Calculated properties

TiNbRu2 (space group Fm-3m); PBE; volume: 15 Å^3/atom
MgZn$_{5}$S$_{6}$ (space group #8), +3% strain applied along the [001] axis; PBE; volume: 21 Å^3/atom
Na4Mn4PAs3 (space group P4mm), +0.8% biaxial strain in the (100) plane; PBEsol; volume: 19 Å^3/atom
CdSe (space group #63); rev-vdW-DF2; volume: 25 Å^3/atom; vs experimental value: CdSe (P63mc): volume = 28.05 Å³/atom (diffraction)
2H delafossite CuAlO$_{2}$, (0001) in-plane biaxial strain of -2.4%; PBE; volume: 10 Å^3/atom; vs experimental value: unstrained CuAlO2 (P63/mmc): volume = 9.99 Å³/atom (diffraction)
TiCo$_{6}$Ge$_{6}$ (space group #191); SevenNet-l3i5 (machine-learned potential); volume: 13 Å^3/atom
ZnI$_{2}$O$_{6}$ (space group #4), (001) in-plane biaxial strain of -1.5%; PET-MAD-S 1.6 (machine-learned potential); volume: 14 Å^3/atom
Ir7Pt (space group Cmmm), -1.2% biaxial strain in the (010) plane; vdW-DF-C09; volume: 14 Å^3/atom
SiC (space group #187); GFN1-xTB (tight binding); volume: 10 Å^3/atom; vs experimental value: SiC (R3m): volume = 10.33 Å³/atom (diffraction)
Ru11Mo (space group Pmm2), +2% uniaxial strain along [100]; PBE; volume: 14 Å^3/atom
Co (space group #139); LDA; volume: 10 Å^3/atom; vs experimental value: Co (Fm-3m): volume = 11.13 Å³/atom (291 K, diffraction)
Ag4MnVO6 (space group C2/c); PBE+U; volume: 14 Å^3/atom
CdCrSe2 (space group R3m); PBEsol; volume: 26 Å^3/atom
zinc-blende InSb (space group F-43m); PBEsol; volume: 35 Å^3/atom; vs experimental value: volume = 33.98 Å³/atom (diffraction)
stannite Cu$_{2}$ZnSnS$_{4}$; LDA; volume: 19 Å^3/atom; vs experimental value: Cu2ZnSnS4 (I-4): volume = 20.02 Å³/atom (293 K, diffraction)
A15 Mo3Si (space group Pm-3n); r2SCAN; volume: 15 Å^3/atom; vs experimental value: volume = 14.61 Å³/atom (diffraction)
NaCdAsO$_{4}$ (space group #62); SevenNet-0 (machine-learned potential); volume: 14 Å^3/atom; vs experimental value: volume = 13.66 Å³/atom (293 K, diffraction)
ordered Sn$_{0.5}$Si$_{0.5}$O$_{2}$ (space group #82); SevenNet-0 (machine-learned potential); volume: 19 Å^3/atom
Ti$_{4}$C$_{3}$N (space group #166), (0001) in-plane biaxial strain of +0.75%; MACE-MPA-0 (machine-learned potential); volume: 10 Å^3/atom
NbMoO5 (space group I4mm); r2SCAN (remark: doubtful); volume: 18 Å^3/atom
AgCu2Al (space group R3m); EAM (force field); volume: 15 Å^3/atom
LiMg$_{7}$ (space group #187), (0001) in-plane biaxial strain of +1%; r2SCAN; volume: 23 Å^3/atom
La3RuAl2O9 (space group Cmmm); MACE-MPA-0 (machine-learned potential); volume: 12 Å^3/atom
TaRuS$_{4}$ (space group #14), at 15 GPa; CHGNet 0.3.0 (machine-learned potential); volume: 15 Å^3/atom
omega-phase Ti; MEAM (force field); volume: 18 Å^3/atom; vs experimental value: Ti (P63/mmc): volume = 17.64 Å³/atom (diffraction)
Pb$_{2}$Sn$_{2}$S$_{3}$Se (space group #8); SevenNet-l3i5 (machine-learned potential); volume: 27 Å^3/atom
K$_{2}$PbSnF$_{6}$ (space group #123); PBEsol; volume: 21 Å^3/atom
rocksalt InN; PBE; volume: 13 Å^3/atom; vs experimental value: InN (P63mc): volume = 15.39 Å³/atom (diffraction)
Mg$_{3}$Co$_{3}$Al$_{7}$ (space group #194); PBE; volume: 16 Å^3/atom
Ga$_{2}$Al$_{2}$SbAs$_{3}$ (space group #115); GFN1-xTB (tight binding); volume: 24 Å^3/atom
Fe$_{2}$PdNi (space group #123), (001) in-plane biaxial strain of +1.5%; MACE-MPA-0 (machine-learned potential); volume: 13 Å^3/atom
IrWO5 (space group Amm2), -0.8% biaxial strain in the (001) plane; r2SCAN; volume: 13 Å^3/atom